Simulation summary

* MgAgAs-type SnAuSc: GGA-PBEsol volume 22.1 Å³ per atom; vs measured: volume 22.04 Å³/atom (diffraction)
* C12H4Sb2Se2 [P-1, triclinic]: HSE06+D3(BJ) mean density of states in a window of roughly ±0.4 eV centred on EF 0.086 states/eV per atom
* YIrAgAl5 [C2/m], -2% uniaxial strain along [010]: r²SCAN volume 18.0 Å³ per atom
* AgCo2Nb [P4/mmm, tetragonal], P4/mmm order with 33% unlike pairs: GGA-PBEsol reflectance R at λ = 589 nm 62.67 %, index of refraction at 589 nm 3.149, optical constant k at λ = 589 nm 4.066, index of refraction at 193 nm 1.224, optical constant k at λ = 193 nm 2.357
* Hg3S2Se [R3m, rhombohedral]: DFT-LDA formation energy -0.22 eV atom⁻¹
* Ir3CuAl4 [I4/mmm], I4/mmm order with 50% unlike pairs: SevenNet-l3i5 (machine-learned potential) G_VRH 30.39 GPa, E_Hill 86.87 GPa, maximum zone-centre vibrational frequency of the computational cell 380.5 cm-1, energy difference ΔE with respect to the P4/mmm ordered configuration 6.175 meV per atom, Poisson's ratio (Voigt–Reuss–Hill average) 0.429, longitudinal sound speed in the polycrystalline material 4.661 km/s
* Pb4SSe2Te [Cccm, orthorhombic]: r²SCAN (remark: doubtful) me* 0.17 m_e
* Ti6ZnGa [Pm-3], +4.5% biaxial strain in the (001) plane, other dimensions held: DFT-LDA mean density of states in a window of roughly ±0.2 eV centred on EF 1.061 states/eV per atom